Simulation summary

At the vdW-DF3-opt2 level, neutral antisite Rh on the vanadium sublattice (Rh_V) (next to 8 V) in tetragonal V₈Rh (I4/mmm, #139) (27-atom simulation cell) shows a DOS within ~0.4 eV of EF of 1.009 states/eV per atom. According to DFT (r2SCAN), ThCr2Si2-type BaRh₂As₂ (101) (7.7 Å thin film) has a surface energy σ of 0.79 J m⁻². As measured, V2O5 (orthorhombic layered (Pmmn)) has an optical gap of 2.3 eV (single crystal, 300 K, transmission EELS). At the hybrid DFT (HSE06) level, orthorhombic vanadia (Fdd2, #43) (remark: doubtful: it relaxed to a cell whose proportions differ from the given one's by over 8%) shows a computed largest spacing between adjacent energy levels near the Fermi level of 4.466 eV and a computed HOMO-LUMO gap of 4.466 eV. At the DFT-PBEsol level, a P substitutional on S (P_S) (site 3 of 3) in rhombohedral Zn₆S₅Te (R3, #146) (1 out of 20) shows a computed largest spacing between adjacent energy levels near the Fermi level of 1.476 eV and a computed HOMO-LUMO gap of 0.000 eV. At the hybrid DFT (HSE06) level, monoclinic SrCu₃Ge₂ (C2/m, #12) (remark: doubtful: it includes the strain energy of another functional's geometry) shows a heat of formation of -0.26 eV per atom. At the DFT (r2SCAN) level, the (010) surface of K2PbSeTe (P21/m) (6.8 Å film) shows a surface energy σ of 0.25 J m⁻². At the DFT (r2SCAN) level, a neutral Ga vacancy (14-fold site) in MnCo5Ga6 (Immm) (24-atom cell, from the pure elements) (remark: doubtful) shows a ΔEf of 1.77 eV. At the DFT-PBEsol level, orthorhombic BeHg₂Te₃ (Cmc2₁, #36) shows a direction-averaged hole mass mh (harmonic mean) of 0.122 m_e, a Voigt–Reuss–Hill shear modulus of 19.90 GPa, an E_Hill of 52.34 GPa, a Poisson's ratio (Voigt–Reuss–Hill average) of 0.315 and a polycrystalline longitudinal sound velocity of 3.147 km s⁻¹. At the AM05 level, a Pt substitutional on Ir (Pt_Ir) in cubic TiIrCuAl (F-43m, #216) (1 out of 8) shows a DOS within ~0.4 eV of EF of 0.631 states/eV per atom. According to DFT (r2SCAN), neutral antisite Hg on the Pd sublattice (Hg_Pd) (next to 6 Hg and 3 La) in trigonal LaPdHg (P31m, #157) (27-atom simulation cell) has a DOS within ~0.4 eV of EF of 0.661 states/eV per atom. At the hybrid DFT (HSE06) level, a neutral Al monovacancy (V_Al) in orthorhombic Hf₂Zr₂Al₃ (Cmmm, #65) (28 atoms per supercell, pure elements as reference) (remark: doubtful: it includes the strain energy of another functional's geometry) shows a ΔEf of 3.18 eV. According to hybrid DFT (HSE06), monoclinic In₈MgSe₇ (Cm, #8) (dopants on nearby sites) has a computed largest spacing between adjacent energy levels near the Fermi level of 0.254 eV and a computed HOMO-LUMO gap of 0.000 eV. According to BLYP, Ge substituting for In in Y6RuIn2 (P31m) (1 in 6) (remark: doubtful: it includes the strain energy of another functional's geometry) has a substitutional energy of -0.98 eV. According to EV93, W substituting for In in chalcopyrite CuInSe2 (I-42d) (1 in 10) has a total magnetization of the cell of 1.071 μ_B and a maximum local spin moment of 0.768 μ_B. According to DFT-PBEsol, Hf3NbCN2 (I4mm) has a DOS within ~0.4 eV of EF of 0.412 states/eV per atom. According to PBEsol+DMFT, RuIr2Co (I-4m2) has a maximum PM-phase persistent d-shell moment of 0.399 μ_B and a largest unscreened (instantaneous) d-shell local moment of 1.560 μ_B. At the HSE06+D3 level, monoclinic Hf₃SnSe₈ (P2/m, #10) shows a cell volume per atom of 26.1 A^3/atom. At the DFT-PBEsol level, neutral antisite Cu on the Ge sublattice (Cu_Ge) in monoclinic Cu₅Ge (C2/m, #12) (in the copper-rich limit, using a cell of 36 atoms) shows a ΔEf of 0.00 eV. According to hybrid DFT (HSE06), tetragonal Y₃Fe₂B₂N₃ (100) (I4/mmm, #139) (5.1 Å thin film) has a DOS within ~0.2 eV of EF of 0.182 states/eV per atom, an electron spin polarization in an energy window around EF of 17.23 % and a maximum local spin moment of 2.785 μ_B. At the DFT (r2SCAN) level, NaLuSeS (P2/m) shows a cell volume per atom of 23.1 A^3/atom. According to DFT (r2SCAN), N substituting for S (site 1 of 2) in Pt2SSe2Te (Cm) (1 in 6) (remark: doubtful: it includes the strain energy of another functional's geometry) has a substitutional energy of 3.75 eV. At the HSE12s level, the (100) surface of Rb5Cl4I (C2/m) (6.8 Å film) shows a computed minimum direct energy gap of 4.212 eV. According to DFT (r2SCAN), rhombohedral Y₈Ge₃PS₄ (R-3m, #166) has a lattice parameter a of 8.080 Å and a unit-cell parameter c of 19.75 Å. According to DFT (r2SCAN), ThZrTiO6 (Cm) has a heat of formation of -3.71 eV per atom.